Calculated properties

Mn₂PtPdNi₂ (space group P4/mmm), at 4 GPa by GGA-PBEsol -> atomic volume 12.7 Å³/atom
CsCl-type MgO by MACE-MPA-0 (machine-learned potential) -> atomic volume 9.1 Å³/atom [experiment: MgO (Fm-3m): volume = 9.34 Å³/atom (296 K, diffraction)]
HgS (space group Pm-3m) by DFT-LDA -> atomic volume 18.9 Å³/atom [experiment: HgS (F-43m): volume = 25.05 Å³/atom (diffraction)]
CuInSn6 (space group R-3) by r2SCAN meta-GGA -> atomic volume 25.9 Å³/atom
Mg₃Y₂Co₂ (space group C2/m) by MACE-MPA-0 (machine-learned potential) -> atomic volume 21.0 Å³/atom
Ti2W5 (space group Fmmm), -1.5% biaxial strain in the (001) plane by GGA-PBEsol -> atomic volume 15.4 Å³/atom
MnO3Cl (space group Cmc21), at 2 GPa by MACE-MPA-0+D3(BJ) (machine-learned potential) -> atomic volume 17.3 Å³/atom
ordered TaReS₀.₅Te₃.₅ (space group P3m1) by rVV10 -> atomic volume 26.4 Å³/atom